Compound  Symmetry  Case  Theory  Remark  Result  measured
oxygen  P4_2/mnm  under 4 GPa pressure  HSE06+D3(BJ)  -  max. atomic spin moment m_s 0.833 Bohr magnetons  -
strontium cobalt vanadium oxide SrCo3V4O12  Im-3  in the unit cell of CaCo3V4O12  DFT (r2SCAN)  -  max. atomic spin moment m_s 2.485 Bohr magnetons  -
VSSe  Cm  -  r2SCAN+D3(BJ)  -  max. atomic spin moment m_s 1.106 Bohr magnetons  -
hafnium zirconium chromium nitride Hf3Zr2CrN6  P2/m  -  DFT-PBEsol  -  max. atomic spin moment m_s 0.003 Bohr magnetons  -
H4MnO2Cl2  C2/m  [001] axis strained uniaxially by -3%  DFT (r2SCAN)  not the ground state  max. atomic spin moment m_s 4.548 Bohr magnetons; E(ε) − E(0) 1.769 meV atom⁻¹; axial stress under uniaxial loading (tensile positive) -1.273 GPa  -
vanadium tin selenide VSn4Se10  P-3m1  -  HSEsol  -  max. atomic spin moment m_s 1.982 Bohr magnetons  -
manganese silver fluoride MnAgF6  R-3  -  DFT (LDA)  -  max. atomic spin moment m_s 2.399 Bohr magnetons  -
cesium lithium vanadium iodide Cs2LiVI6  P-3m1  -  hybrid DFT (HSE06)  -  max. atomic spin moment m_s 1.989 Bohr magnetons  -
MnCu2SiSSe3  Cm  -  PBE0  -  max. atomic spin moment m_s 4.474 Bohr magnetons  -
alpha-ferric oxide  -  strained +3.38% in shear between [11-20] and [0001]  hybrid DFT (HSE06)  -  max. atomic spin moment m_s 4.263 Bohr magnetons  unstrained Fe2O3 (α, corundum, R-3c): ordered moment = 5 μB (for Fe, approximate, neutron diffraction)
CoMg2As2O8  P-1  -  DFT-PBEsol  -  max. atomic spin moment m_s 2.554 Bohr magnetons  -
NaMnSi2O6  C2/c  spins alternating (001) planes  BLYP  -  max. atomic spin moment m_s 3.152 Bohr magnetons  -
LiNi2IO6  R3  -  DFT-PBEsol  -  max. atomic spin moment m_s 1.301 Bohr magnetons  -
FeAgClBr3  P1  -  DFT (r2SCAN)  -  max. atomic spin moment m_s 3.804 Bohr magnetons  -
lutetium scandium iridium oxide Lu4Sc2IrO12  P1  -  vdW-DF-C09  -  max. atomic spin moment m_s 1.455 Bohr magnetons  -
BiNi2GaO6  R3  -1.2% biaxial strain in the (11-20) plane  hybrid DFT (HSE06)  -  max. atomic spin moment m_s 1.696 Bohr magnetons; E(ε) − E(0) 2.460 meV atom⁻¹; average in-plane stress (tensile positive) -3.170 GPa  -
C10H24Cu2N4O8  P-1  -  r2SCAN+D3(BJ)+SOC  not the ground state  max. atomic spin moment m_s 0.604 Bohr magnetons; maximum absolute site-resolved orbital moment m_orb 0.043 Bohr magnetons  -
C12H10CuN12  P-1  (001) biaxial strain, ε = +1.5%  AK13  -  max. atomic spin moment m_s 0.660 Bohr magnetons  -
CrCsAs2S7  C2  in the unit cell of CsCrP2S7  DFT-PBEsol  -  max. atomic spin moment m_s 2.586 Bohr magnetons  -
copper metasilicate  R3c  -  BLYP+D3(BJ)  -  max. atomic spin moment m_s 0.573 Bohr magnetons  -
intermetallic UAu2  Cmmm  (001) biaxial strain, ε = +1%  hybrid DFT (HSE06)  doubtful: the result may have an error that comes from the set-up or the analysis  max. atomic spin moment m_s 2.524 Bohr magnetons  unstrained UAu2 (P6/mmm): ordered moment = 1 μB (for U, 2 K, magnetometry and neutron diffraction)
Ca2CuAgCoO2S2  I-4m2  -  hybrid DFT (HSE06)  doubtful: the run may have ended in a false, metastable or unconverged electronic or spin state  max. atomic spin moment m_s 0.932 Bohr magnetons  -
FeGe2F6  P-1  (001) biaxial strain, ε = -1%  r2SCAN+rVV10  -  max. atomic spin moment m_s 3.710 Bohr magnetons  -
chromium gallium titanium selenide Cr3GaTiSe8  R3m  120-degree spin ordering  DFT (LDA)  -  max. atomic spin moment m_s 2.479 Bohr magnetons; energy relative to the ferromagnetically initialized state 23.37 meV per Cr atom  -